First-principles data

- Sb$_4$SiSe$_4$S$_4$ (Imm2, no. 44): MS2 volume per atom 27 Å^3/atom
- CoNiSnSb (Pmma): r2SCAN volume per atom 17 Å^3/atom
- Pd$_5$Pt$_3$Zn$_3$ (Cm, no. 8): r2SCAN volume per atom 15 Å^3/atom
- Co$_7$Ni$_2$ (P$\bar{3}$1m, no. 162): EAM (force field) volume per atom 12 Å^3/atom
- Na$_2$LiBa$_3$SbBi$_2$ (Amm2, no. 38): MACE-MPA-0 (machine-learned potential) volume per atom 36 Å^3/atom
- In$_2$AlNAs$_2$ (I$\bar{4}$m2, no. 119): MACE-MPA-0 (machine-learned potential) volume per atom 22 Å^3/atom
- silver gallium telluride (AgGaTe$_2$) (P$\bar{4}$m2, no. 115): AM05 volume per atom 31 Å^3/atom [observed: AgGaTe2 (I-42d): volume = 29.51 Å³/atom (diffraction)]
- VCr8 (I4/mmm): MACE-MPA-0 (machine-learned potential) volume per atom 12 Å^3/atom
- W$_3$Co$_2$Al$_3$ (P$\bar{6}$2m, no. 189): SevenNet-0 (machine-learned potential) volume per atom 15 Å^3/atom
- ordered Hf$_{0.5}$Zr$_{0.5}$Se$_3$ (P$\bar{1}$, no. 2): rVV10 volume per atom 25 Å^3/atom
- In2Sn2BiSb (P-4m2): r2SCAN volume per atom 33 Å^3/atom
- ordered YIn$_{0.2}$Al$_{0.8}$ (P4/mmm, no. 123): PET-OMAD-S (machine-learned potential) volume per atom 23 Å^3/atom
- Al$_2$Ga$_4$SeS$_5$ (Cm, no. 8): r2SCAN+D3(BJ) volume per atom 22 Å^3/atom
- Sn2SiGeO6 (C2/m): rev-vdW-DF2 volume per atom 12 Å^3/atom
- WAl$_2$ (Fmmm, no. 69): PBEsol volume per atom 15 Å^3/atom
- Rb$_3$TlLa$_2$In$_2$O$_8$ (C2/m, no. 12): HSE06 volume per atom 18 Å^3/atom
- Na$_3$CrSiCO$_7$ (P2$_1$/m, no. 11): r2SCAN+rVV10 volume per atom 11 Å^3/atom
- ordered Cs$_2$PbCl$_2$I$_{0.5}$Br$_{1.5}$ (Amm2, no. 38): optB88-vdW volume per atom 40 Å^3/atom
- ordered Hf$_{2.5}$Ti$_{0.5}$ZrO (I4/mmm, no. 139): MACE-MPA-0 (machine-learned potential) volume per atom 18 Å^3/atom
- BaPd$_4$Ge$_4$ (I4/m, no. 87): MACE-MPA-0 (machine-learned potential) volume per atom 20 Å^3/atom
- CsRbK$_4$Br$_6$ (C2/m, no. 12): PET-MAD-S 1.6 (machine-learned potential) volume per atom 39 Å^3/atom
- Pd$_2$NiGe$_4$ (C2/m, no. 12): r2SCAN volume per atom 16 Å^3/atom
- ordered ZrS$_{0.5}$Se$_{0.5}$Te (Pm, no. 6): r2SCAN+D3(BJ) volume per atom 28 Å^3/atom
- MnCr$_2$B$_4$ (Immm, no. 71): PBEsol volume per atom 8 Å^3/atom